Calculated properties

According to DFT (LDA), gallium aluminum nitride (Ga4Al3N7) (space group #160) has a formation energy of -1.2 eV atom⁻¹.
At the PBEsol+D3(BJ) level, β-MgCl2 (space group P-3m1) shows a volume of 21 Å³ per atom. In experiments on it, the volume is 22.68 Å³/atom (diffraction).
According to PET-OMat-S (machine-learned potential), Bi2SbS3 (space group #164) (pressurized to 1.5 GPa) has a volume of 24 Å³ per atom.
According to PW91, indium aluminum oxide (InAlO3) (space group #161) has a formation energy of -2.3 eV atom⁻¹.
According to DFT-PBEsol, FeCo3Ni intermetallic (space group #8) ((001) biaxial strain, ε_∥ = -2.25%, ε_⊥ = 0) has a magnetization M of 1.6 μB per atom.
According to DFT-PBEsol, barium silver oxide (BaAg2O2) (space group #141) (under biaxial strain of -0.5% in the (110) plane) has a volume of 18 Å³ per atom.
At the DFT-r2SCAN level, scandium ruthenium nitride (Sc5RuN6) (space group #164) (remark: doubtful: it includes the strain energy of another functional's geometry) shows a formation energy of -1.8 eV atom⁻¹.
At the DFT-PBE level, MnAl2B6 (space group R-3m) shows a formation energy of -0.1 eV atom⁻¹.
According to DFT-PBEsol, hafnium titanate (space group #119) (+3% strain applied along the [001] axis) has a calculated E_g of 2.4 eV. Experiment gives HfTiO4 (orthorhombic, Pbcn) an optical gap of 3.42 eV (film, annealed, indirect allowed transition, XPS Hf:Ti 0.38:0.62, optical absorption).
At the MACE-MPA-0 (machine-learned potential) level, SrSc2B2O7 (space group #155) shows a wavenumber of the lowest-lying optical phonon at the Brillouin zone centre (negative if imaginary) of 44.25 cm^-1.
According to DFT-PBE, indium aluminum nitride (In2Al3N5) (space group #166) has a calculated E_g of 2.1 eV.
At the HSE06@PBE level, rutile germanium oxide (space group #136) (+6.75% shear, axes [100] and [001]) shows a calculated minimum direct band gap of 2.939 eV. As measured, unstrained GeO2 (rutile, P42/mnm) has a band gap of 4.68 eV.
At the r2SCAN+SOC level, gallium(III) arsenide (space group #107) (pressurized to 1.5 GPa) shows a N(E_F) of 0.434 states/eV per atom and an average Fermi velocity of 7.970 10⁵ m/s.
According to DFT (LDA), sodium copper iodide (NaCuI2) (space group #123) has a wavenumber of the lowest-lying optical phonon at the Brillouin zone centre (negative if imaginary) of -56.02 cm^-1.
According to DFT-PBE, lead-tin yellow type I (Pb2SnO4) (space group #135) (under biaxial strain of -1.2% in the (100) plane) has a ΔE vs. the undeformed cell of 1.200 meV atom⁻¹ and an avg. in-plane stress (+ = tension) of -0.766 GPa.
According to GFN1-xTB (tight binding), TiMoS4 (space group P-6m2) (remark: doubtful: it relaxed to a cell whose proportions differ from the given one's by over 8%) has a Voigt–Reuss–Hill shear modulus of 18.68 GPa, a Hill Young's modulus E_H of 50.26 GPa, an elastic stiffness coefficient c11 of 139.0 GPa, an elastic stiffness coefficient c12 of 49.67 GPa and an elastic stiffness coefficient c13 of 15.08 GPa.
According to DFT-HSE06, rubidium yttrium cadmium nitride (RbYCdN2) (space group #115) has a calculated E_g of 1.0 eV.
At the DFT-PBEsol level, lanthanum palladium germanide (La4PdGe8) (space group #25) (pressurized to 5 GPa) shows a calculated E_g of 0.0 eV.
According to MACE-MPA-0 (machine-learned potential), Fe2GaAs (space group P21) (+1% biaxial strain in the (001) plane) has a ΔE vs. the undeformed cell of 1.454 meV atom⁻¹ and an avg. in-plane stress (+ = tension) of 1.799 GPa.
At the DFT-PBEsol level, zirconium titanate (space group #7) (+0.75% strain applied along the [100] axis) (remark: doubtful) shows a CBM effective mass of 1.79 m₀.
According to GLLB-SC, yttrium scandium nitride (YSc2N3) (space group #12) (remark: doubtful) has a CBM effective mass of 0.30 m₀.
According to GFN1-xTB (tight binding), tin germanide (SnGe) (space group #156) has a volume of 29 Å³ per atom.
At the DFT-r2SCAN level, cubic double perovskite strontium zinc tungstate shows a density ρ of 6.846 g/cm^3, an average nearest-neighbour interatomic distance of 2.112 angstrom, an a of 7.963 angstrom and a mean distance d_avg of the 6 nearest atoms from the Zn site of 2.063 angstrom. When it is measured, a = 7.956 Å (diffraction).
At the PBE+D3(BJ) level, VReS2Se2 (space group P3m1) shows a magnetization M of 0.0 μB per atom.
According to DFT-PBEsol, TlHg3 intermetallic (space group #221) (remark: doubtful) has an average Fermi velocity of 13.05 10⁵ m/s.
At the DFT-PBE level, gadolinium palladium phosphide (GdPd2P2) (space group #139) shows a calculated E_g of 0.0 eV.
According to DFT-PBE, titanium vanadium oxide (TiVO4) (space group #119) has a density ρ of 3.969 g/cm^3, an average nearest-neighbour interatomic distance of 1.929 angstrom, an a of 3.771 angstrom, a lattice parameter c of 9.577 angstrom and a min. NN distance for V of 1.922 angstrom.
At the DFT-r2SCAN level, barium strontium niobium oxide (BaSrNb2O6) (space group #225) shows a DOS within ~0.2 eV of E_F of 0.254 states/eV per atom.
At the DFT-PBEsol level, B20 manganese silicide shows a magnetization M of 0.5 μB per atom. Experimentally, it has a saturation moment per atom of 0.2 μB (B20, spontaneous moment per Mn; helimagnetic in zero field).
According to SCAN, lithium cadmium oxide (Li6CdO4) (space group #137) has a calculated minimum direct band gap of 3.254 eV.
According to MACE-MPA-0 (machine-learned potential), zinc nickel oxide (ZnNiO2) (space group #166) has a volume of 10 Å³ per atom.
According to DFT-PBE, indium aluminum antimonide (InAl5Sb6) (space group #157) (remark: without LO-TO splitting) has a highest optical phonon frequency at Γ of 304 cm^-1.